Computed values

| Crystal | Space group | Functional | Compression modulus [GPa] | experiment |
|---|---|---|---|---|
| AlNbCo₂ | Cmcm | r2SCAN meta-GGA | 192 | - |
| Sn₄Au₄Hf₃ | Pmn2₁ | r2SCAN meta-GGA | 92 | - |
| Au₈Sc₇LaGe₈ | P3m1 | r2SCAN meta-GGA | 107 | - |
| Nd₂O₂S | P-3m1 | r2SCAN meta-GGA | 115 | - |
| Bi2O3 | Fd-3m | r2SCAN meta-GGA | 31 | Bi2O3 (alpha, monoclinic, P21/c): bulk modulus 85.4 GPa (powder, 300 K, high-pressure synchrotron XRD) |
| Hf₃Si | P4₂/n | r2SCAN meta-GGA | 134 | - |
| Ga₂₆MgN₂₇ | F-43m | r2SCAN meta-GGA | 192 | - |
| OsScCa₂O₆ | P2₁/c | r2SCAN meta-GGA | 172 | - |
| CaS₂C₂N₂ | C2/c | r2SCAN+rVV10 | 37 | - |
| ScGe₂ | Cmcm | DFT (PBEsol) | 89 | - |
| Sc3Ti13C8 | P-3m1 | r2SCAN meta-GGA | 134 | - |
| In₂V₁₃ | P4/mmm | r2SCAN meta-GGA | 113 | - |